* Sn2PbP3 [C2/m]: r2SCAN+rVV10 calculated band gap 0.00 eV
* HfBaCl6 [R-3]: r2SCAN meta-GGA net moment 0.00 μB per atom
* MoLi3O4 [Pc]: r2SCAN+U largest atomic moment 0.47 μB, magnetisation 0.16 T, lead of parallel spins over the best other order 1 meV per magnetic atom
* SrBr2 [Pnma]: r2SCAN+rVV10 density 4.02 g/cm³, energy above competing phases 12 meV/atom, cohesive energy 4.05 eV/atom [experiment: SrBr2 (P4/n): density 4216 kg/m³ (297 K), cohesive energy 271.8 kcal/mol (298 K)]
* Al11Re4 [P-1]: r2SCAN+rVV10 volume 15.0 Å³ per atom
* Na2B2F4H4 [P1], gap: G0W0: the Bethe-Salpeter equation (on r2SCAN's bands, from G0W0's gap) calculated photon energy of the first bright exciton (counted from G0W0's gap) 9.00 eV
* Zr2ScO5Br [P21/c]: r2SCAN+D4 calculated least direct gap 3.87 eV
* BiNdBa2O6 [C2/m]: r2SCAN meta-GGA density 7.19 g/cm³, energy above competing phases -69 meV/atom
* TcLaPO [P4/nmm]: PET-MAD, Reuss's bound at 300 K (on a structure that the potential relaxed and DFT didn't) Reuss bulk modulus at 300 K by a learned potential 94 GPa
* Mg6TiAlB4 [P-6m2]: r2SCAN meta-GGA density 2.44 g/cm³, energy above competing phases 53 meV/atom, cohesive energy 3.88 eV/atom, states at Fermi level 0.30 per eV per atom
* NbO4Cl [P21]: r2SCAN+rVV10 lowest optical vibration 58 cm⁻¹, highest vibration at Γ, with the longitudinal shift 933 cm⁻¹, total width of the hyperbolic ranges 653 cm⁻¹, lowest polar vibration 58 cm⁻¹
* AuNa5Sb2 [R-3m]: r2SCAN+rVV10 calculated Kane energy of the transition across the least direct gap 0.01 eV, calculated height of the onset of absorption above the band gap 0.85 eV
* NaKO [P4/nmm]: r2SCAN meta-GGA static permittivity 11.6
* Mg3As2 [R-3c]: r2SCAN meta-GGA net moment 0.00 μB per atom
* SnI2O6F2 [P21]: at 800 nm, r2SCAN carried to HSE06's gap by Miller's rule largest d for like polarisations at 800 nm 1.41 pm/V, powder-averaged d at 800 nm 0.63 pm/V, phase-matched d²/n³ at 800 nm 0.01 pm²/V², largest phase-matched effective d at 800 nm 0.24 pm/V
* Sn2SeS [Pmn21]: rev-vdW-DF2 volume 26.0 Å³ per atom
* AlHfB4 [P6/mmm]: r2SCAN meta-GGA density 7.48 g/cm³, energy above competing phases 91 meV/atom, cohesive energy 6.26 eV/atom, states at Fermi level 0.21 per eV per atom
* PaInO4 [R-3m]: r2SCAN meta-GGA energy above competing phases 67 meV/atom
* Cs2TeS2 [Cmc21]: r2SCAN+rVV10 net moment 0.00 μB per atom
* wurtsalt ZrZnN2 [P3m1]: r2SCAN+rVV10 calculated band gap 2.47 eV
* pyrite-type PdSb2: r2SCAN, for the best-conducting or the mean polarisation energy of the lowest plasmon for the best-conducting or the mean polarisation 16.43 eV
* ZrGeTe4 [Cmc21]: r2SCAN meta-GGA net moment 0.00 μB per atom
* GeTe [Pnma]: r2SCAN+D4 holes' least distance to the next band, among the states near their edge 0.21 eV, hole mass in the lightest direction 0.19 mₑ, hole mass in the heaviest direction 1.16 mₑ, holes' distance to the next band at their edge 0.39 eV, mean electron mass within the layers 1.53 mₑ [experiment: GeTe (R3m): hole mass 0.3 m_e (2e+20 carriers per cm³, density-of-states)]
* LuSBr [Pmmn]: HSE06 hybrid DFT calculated band gap 3.80 eV
* BaSi8 [R-3m]: GGA-PBEsol mean linear thermal expansion at 300 K in the full quasi-harmonic approximation by PBEsol 4.1 10⁻⁶/K, share of the other modes' expansion at 300 K that stiffening modes cancel, by PBEsol 18 %
* InCdTl2Te5 [Imm2]: r2SCAN+rVV10 density 6.81 g/cm³, energy above competing phases 60 meV/atom, cohesive energy 2.68 eV/atom, states at Fermi level 0.12 per eV per atom
* NiCaN [P4/mmm]: GGA-PBEsol volume 14.5 Å³ per atom [experiment: NiCaN (P42/mmc): volume 14.98 Å³/atom (diffraction)]
* CuSr2O2Cl2 [I4/mmm]: r2SCAN meta-GGA density 4.59 g/cm³, energy above competing phases -21 meV/atom, cohesive energy 4.62 eV/atom
* tetragonal YOCl [P4/nmm]: HSE06 hybrid DFT energy of formation -3.25 eV per atom [experiment: formation enthalpy -1005 kJ/mol (powder, 298 K, solution calorimetry in 4 N HCl)]
* NaTeOF5 [P1]: r2SCAN meta-GGA volume 15.0 Å³ per atom
* BiLaO2Se [P4/mmm]: r2SCAN+rVV10 density 7.86 g/cm³, cohesive energy 5.28 eV/atom
* KSrAu2Sb2 [P-6m2]: phonons alone in PBEsol, at 300 K mean free path of electrons at 300 K 8.1 nm